Computed values

formula	space group	method	cell volume per atom [Å^3/atom]	experiment
monoclinic Au2PuSe4Tl2	C2/m, #12	r2SCAN+rVV10	25.6	-
MgSO4	F-43m	DFT (r2SCAN)	19.8	MgSO4 (Pnma): volume = 11.30 Å³/atom (4 K, diffraction)
orthorhombic Cl3F3In2Np	Amm2, #38	DFT (r2SCAN)	22.2	-
hexagonal GeHf2V3	P6_3/mmc, #194	DFT (r2SCAN)	16.8	-
hexagonal Ca5Sn3	P6_3/mcm, #193	DFT (r2SCAN)	32.3	-
orthorhombic AsV5	Cmmm, #65	DFT (r2SCAN)	13.3	-
SrPdAu2	R-3m	DFT (r2SCAN)	21.0	-
RbU(PO4)2	P-3m1	r2SCAN+U	17.8	-
trigonal Al2Ca2Se5	P-3m1, #164	r2SCAN+rVV10	25.7	-
rhombohedral manganese titanate (MnTiO3)	R-3c, #167	r2SCAN+U	10.6	MnTiO3 (R-3): volume = 10.89 Å³/atom (diffraction)
monoclinic DyK3S6Y2	C2/m, #12	r2SCAN+rVV10	25.4	-
triclinic F6In2Sc	P-1, #2	DFT (r2SCAN)	15.6	-
Ca5CuAu2	Pbam	DFT (r2SCAN)	27.9	-
orthorhombic Cl5HHgK2	Cmc2_1, #36	r2SCAN+rVV10	25.0	-
orthorhombic Au5Ba2Ga5	Amm2, #38	DFT (r2SCAN)	21.7	-
cubic Os2UZn20	Fd-3m, #227	DFT (r2SCAN)	15.3	-
triclinic hafnium pyrophosphate (HfP2O7)	P-1, #2	DFT (r2SCAN)	14.6	-
orthorhombic Au2Mg5	Ibam, #72	DFT (r2SCAN)	19.4	-
tetragonal Au4NbZn	P4/mmm, #123	DFT (r2SCAN)	16.9	-
MgZr3Tc2	P4/mmm	DFT (r2SCAN)	19.5	-
tetragonal SbTi2V	P4_2/mmc, #131	DFT (r2SCAN)	16.9	-
tetragonal IrRh2Ti3	P4/mmm, #123	DFT (r2SCAN)	14.8	-
half-Heusler LiMgP	F-43m, #216	DFT (r2SCAN)	17.9	-
cubic Co6GeY12	Im-3, #204	DFT (r2SCAN)	23.7	-
Zr3Cu4Ge6	I4/mmm	DFT (r2SCAN)	16.0	-
orthorhombic Au4Zn4Zr3	Immm, #71	DFT (r2SCAN)	17.4	-
cubic Cs2F6KMo	Fm-3m, #225	r2SCAN+U	19.6	-
Pd3Pt4In	C2/m	DFT (r2SCAN)	15.6	-
Nb2FeRuSb2	Pm	DFT (r2SCAN)	18.4	-
C10H10O2S2	C2/c	r2SCAN+rVV10	10.1	volume = 10.54 Å³/atom (153 K, diffraction)
tetragonal Al4CoSc5	P4/mmm, #123	DFT (r2SCAN)	18.5	-
monoclinic LaLiNpO5	C2/c, #15	r2SCAN+U	14.7	-